| Crystal | Space group | Case | measured | Method | Volume [Å^3/atom] |
|---|---|---|---|---|---|
| Cd2SSe | Pm | -1.5% uniaxial strain along [100] | - | Stillinger-Weber (force field) | 26 |
| ordered Cd0.5Zn0.5Te | P-4m2 | +1.6% uniaxial deformation along [001] | - | PBEsol+D3(BJ) | 30 |
| B1 aluminum nitride | - | -1% uniaxial deformation along [111] | unstrained AlN (P63mc): volume = 10.43 Å³/atom (diffraction) | MEAM (force field) | 8 |
| Hf3NbAlSi3 | Pm | - | - | DFT-PBEsol | 17 |
| TaSF2 | P4/mmm | - | - | PET-MAD-S 1.6 (machine-learned potential) | 19 |
| ordered W0.5Mo0.5O3 | Imma | - | - | DFT-PBEsol | 14 |
| Ga2NCl | Pmn21 | - | - | DFT (LDA) | 17 |
| fluorite-type nickel disilicide | - | - | volume = 13.17 Å³/atom (diffraction) | PET-MAD-S 1.6 (machine-learned potential) | 13 |